Calculated properties

r²SCAN+D3(BJ) gives monoclinic Zr2TaS5Te (Cm, monoclinic) (+1% (001) biaxial strain) an a of 18.95 Å, a unit-cell parameter b of 3.624 Å, a c-axis lattice parameter of 6.181 Å, a density of 5.096 g/cc, a mean nearest-neighbour distance of 2.546 Å and a minimum first-shell coordination distance d_min of Te of 2.886 Å.

SCAN+rVV10 gives cubic PdIn (Pm-3m, cubic) an E_form of -0.6 eV per atom. In the lab, it shows a formation enthalpy of -122.8 kJ/mol, or -0.6364 eV/atom (powder, 320 K, liquid-tin solution calorimetry).

PBEsol+DMFT predicts that trigonal BaNiO2 (P3121, trigonal) (with the lattice vectors of BaZnO2) has a maximum long-time d-shell magnetic moment in the paramagnetic phase of 1.878 Bohr magnetons and a largest instantaneous d-shell magnetic moment of 1.915 Bohr magnetons.

DFT (PBEsol) predicts that cubic NaBaZnSb (F-43m, cubic) has a Poisson's ratio (Hill) of 0.297, an aggregate compressional wave velocity VP of 3.069 km s⁻¹, a S-wave velocity of the polycrystalline material of 1.650 km s⁻¹ and an elastic Debye temperature θD of 176.7 K.

MACE-MPA-0 (machine-learned potential) predicts that monoclinic TaNi3 (P21/m, monoclinic) has a volume of 12 Å³/atom. In experiments on TaNi3 (Pmmn), the volume is 12.22 Å³/atom (diffraction).

MS-B86bl gives tetragonal Mn3Si4 (I4/mmm, tetragonal) (opposite spins on successive (110) layers) (remark: doubtful) a largest single-site spin moment (m_max) of 0.021 Bohr magnetons.

PBE0@PBE predicts that Ba2TlPCl2 (P-6m2) (-1.5% uniaxial strain along [1-100]) has a computed electronic band gap of 2.0 eV.

HSE06 hybrid DFT predicts that Ni4Cd3Al (I4/mmm) has an E_form of -0.1 eV per atom.

MACE-MPA-0 (machine-learned potential) predicts that orthorhombic V6MnCo (Cmmm, orthorhombic) has a volume of 13 Å³/atom.

DFT (PBEsol) predicts that In2Sc3GaN6 (Pm) has a computed electronic band gap of 1.2 eV.

DFT (PBEsol) predicts that FeNi3 (I4/mmm) (remark: not the ground state; doubtful) has a density of 9.126 g/cc, a mean nearest-neighbour distance of 2.460 Å, an a of 3.487 Å, a c-axis lattice parameter of 6.940 Å and a Ni-site bond length averaged over the 12 nearest neighbours of 2.462 Å.

r2SCAN meta-GGA gives rhombohedral IrNiGe2Si2 (R-3m, rhombohedral) an a of 4.001 Å, a c-axis lattice parameter of 19.78 Å, a density of 8.218 g/cc and a mean nearest-neighbour distance of 2.404 Å.